When MnNi2Ge2 [Cmcm] is calculated with GGA-PBEsol (remark: doubtful: it includes the strain energy of another functional's geometry), the formation energy is -0.16 eV/atom. We ran SevenNet-0 (machine-learned potential) on HfZrS3O [Amm2] and found that its formation energy is -1.90 eV/atom. We ran GGA-PBEsol on Pd4Se4Te3S [P1] and found that its formation energy is -0.28 eV/atom. When SmScCo4 [F-43m] is calculated with MACE-MPA-0 (machine-learned potential), the formation energy is -0.19 eV/atom. We ran GGA-PBE on Tl9SbAs2S9 [P3m1] and found that its formation energy is -0.32 eV/atom. When MnVSi2 [P21] is calculated with PET-OMat-S (machine-learned potential), the formation energy is -0.44 eV/atom. We ran DFT-LDA on ordered Ge0.7Si0.3 [R3m] (remark: doubtful: it includes the strain energy of another functional's geometry) and found that its formation energy is 0.04 eV/atom. We ran r²SCAN on GaAl5N6 [P31m] and found that its formation energy is -1.52 eV/atom. We ran PET-OMat-S (machine-learned potential) on Al2InB3Sb3As3 [Cm] and found that its formation energy is 0.29 eV/atom. When GaAlIn3Sb5 [Cm] is calculated with GGA-PBEsol, the formation energy is -0.08 eV/atom. We ran rVV10 on a sheet of GeSb2S2Te2 [R3m] (1 layer) and found that its formation energy is -0.12 eV/atom. We ran GGA-PBE on ZnAl4HfN6 [Cm] (remark: doubtful: it includes the strain energy of another functional's geometry) and found that its formation energy is -1.26 eV/atom. When ZrSn2 [Fddd] is calculated with DFT-LDA (remark: doubtful: it includes the strain energy of another functional's geometry), the formation energy is -0.52 eV/atom. When YFeNi2Pt2 [Amm2] is calculated with r²SCAN (remark: doubtful: it includes the strain energy of another functional's geometry), the formation energy is -0.55 eV/atom. When Ti3Co2NiSi2Ge [Pm] is calculated with SevenNet-0 (machine-learned potential), the formation energy is -0.79 eV/atom. We ran GGA-PBEsol on Cu3Ru [Pm-3m] and found that its formation energy is 0.30 eV/atom. We ran rSCAN on CaZn3F8 [Pm-3m] (remark: doubtful: it includes the strain energy of another functional's geometry) and found that its formation energy is -2.91 eV/atom. When HfVO4 [Cmmm] is calculated with revPBE (remark: doubtful: it includes the strain energy of another functional's geometry), the formation energy is -2.72 eV/atom. When tetragonal InTe [I4/mcm] is calculated with PET-MAD-S 1.6 (machine-learned potential), the formation energy is -0.40 eV/atom. In the lab, it shows a formation enthalpy of -71.2 kJ/mol, or -0.369 eV/atom (298.15 K, direct synthesis in a calorimetric bomb). When ordered NiSb0.5As0.5 [P-6m2] is calculated with r²SCAN (remark: doubtful: it includes the strain energy of another functional's geometry), the formation energy is -0.24 eV/atom. When Ba2LaNbO6 [C2/m] is calculated with SevenNet-l3i5+D3(BJ) (machine-learned potential), the formation energy is -3.06 eV/atom. When W3Pd3SiGe2 [P-6] is calculated with r²SCAN (remark: doubtful: it includes the strain energy of another functional's geometry), the formation energy is 0.04 eV/atom. When InGa2P3 [Cm] is calculated with r²SCAN, the formation energy is -0.45 eV/atom. When BaSr4Al9 [R-3m] is calculated with GGA-PBE, the formation energy is -0.26 eV/atom. When ordered Sn0.6Si0.1Ge0.3 [Pm] is calculated with optB88-vdW (remark: doubtful: it includes the strain energy of another functional's geometry), the formation energy is 0.07 eV/atom. When Mg5HgSTe3Se2 [Cm] is calculated with MACE-MPA-0 (machine-learned potential), the formation energy is -0.94 eV/atom. We ran DFT-LDA on Pd3Pt2NiGe3 [Pm] (remark: doubtful: it includes the strain energy of another functional's geometry) and found that its formation energy is -0.47 eV/atom. When ZnHgS2 [Cm] is calculated with r²SCAN, the formation energy is -0.58 eV/atom. When RuCo2NiSi8 [Pmmm] is calculated with GGA-PBE (remark: doubtful: it includes the strain energy of another functional's geometry), the formation energy is -0.39 eV/atom. We ran PET-OMAD-S (machine-learned potential) on zinc-blende AlAs [F-43m] and found that its formation energy is -0.43 eV/atom. Experiment gives AlAs (F-43m) a formation enthalpy of -116.3 kJ/mol (cubic, 298 K). When Ti8C5 [R-3m] is calculated with revTPSS (remark: doubtful: it includes the strain energy of another functional's geometry), the formation energy is -0.87 eV/atom. When Pd5Pt3GeSi7 [Pm] is calculated with GGA-PBE (remark: doubtful: it includes the strain energy of another functional's geometry), the formation energy is -0.54 eV/atom.